Computed values

MN15-L run on BaMgBiF (space group #129), biaxial ε∥ = +1%, (001) plane finished: calculated smallest direct gap = 0.953 eV; vs measured: unstrained BaMgBiF (LaOAgS-type (1111) tetragonal, P4/nmm): band gap = 0.9 eV (powder, diffuse reflectance)
HSE06 run on AsSb3STe5 (space group #160) finished: calculated smallest direct gap = 0.628 eV, hole mass (harmonic mean over directions) = 0.157 m_e
DSH run on ScGaAl2N4 (space group Pm), at 4 GPa finished: calculated smallest direct gap = 4.947 eV
r²SCAN+rVV10 run on In3GaSe2S2 (space group R3m), at 6 GPa finished: calculated smallest direct gap = 1.300 eV
HSE06 run on SnCdZnO3 (space group #164) finished: calculated smallest direct gap = 1.715 eV
HSE06 run on LuAlB2O6 (space group R-3) finished: calculated smallest direct gap = 7.904 eV
HISS run on chalcopyrite MgSiN2 (space group #122) finished: calculated smallest direct gap = 5.674 eV; vs measured: MgSiN2 (Pna21): smallest direct gap = 6.35 eV (film, optical transmittance)
r2SCAN run on ordered YCl1.5I1.5 (space group #174) (remark: doubtful: it relaxed to a cell whose proportions differ from the given one's by over 8%) finished: calculated smallest direct gap = 2.527 eV
GW (G0W0@r²SCAN) run on ScInAlN3 (space group #156), (0001) plane strained biaxially by +2%, remaining dimensions unchanged finished: calculated smallest direct gap = 3.332 eV
evGW0@r²SCAN run on alpha-V2O5 (space group Pmmn), +3% uniaxial strain along [010] finished: calculated smallest direct gap = 4.360 eV; vs measured: unstrained V2O5 (Pmmn): smallest direct gap = 2.3 eV (powder, diffuse reflectance)
DD-PBE0 run on HgI2 (space group #36) finished: calculated smallest direct gap = 3.922 eV; vs measured: HgI2 (tetragonal, P42/nmc): band gap = 2.13 eV (298 K)
HSE06+D3 run on AuC2N3 (space group #63), biaxial ε∥ = -2.4%, (001) plane finished: calculated smallest direct gap = 3.531 eV, energy relative to the unstrained cell = 1.798 meV/atom, mean in-plane stress, positive in tension = -0.600 GPa
HSE06 run on SrV2O6 (space group #12), biaxial ε∥ = +2.4%, (010) plane finished: calculated smallest direct gap = 4.361 eV
PBEsol run on Mg4Zn2S3Se3 (space group #156), cell parameters taken from Cd4Zn2S3Se3 finished: calculated smallest direct gap = 1.732 eV
mBJ run on AgPbCl3 (space group #6) finished: calculated smallest direct gap = 3.889 eV
evGW0@r²SCAN run on ordered Sr0.5Ca0.5SbO2Cl (space group #38) finished: calculated smallest direct gap = 5.245 eV
vdW-DF2 run on Pb2SnSSe2 (space group #164), biaxial ε∥ = -2%, (10-10) plane finished: calculated smallest direct gap = 0.507 eV
r²SCAN+D3(BJ)-ATM run on Ag2VPO6 (space group C2/m) finished: calculated smallest direct gap = 2.071 eV
PBE0 run on ordered CdS0.25Se0.25Te0.5 (space group #111), applied [001]–[100] shear of +4.5% finished: calculated smallest direct gap = 1.786 eV
HSE06 run on ZnSnAsSb (space group #9) finished: calculated smallest direct gap = 0.428 eV, hole mass (harmonic mean over directions) = 0.062 m_e
LDA run on Sc2InGa2N5 (space group I4mm), on the lattice of Sc2InAl2N5 finished: calculated smallest direct gap = 0.790 eV
PBEsol run on Li2N3Br (space group #127) finished: calculated smallest direct gap = 3.277 eV
DD-r²SCANH run on Ba2SeH2 (space group #164) finished: calculated smallest direct gap = 4.168 eV
DD-RSH-CAM run on IrGaS (space group #31) finished: calculated smallest direct gap = 1.352 eV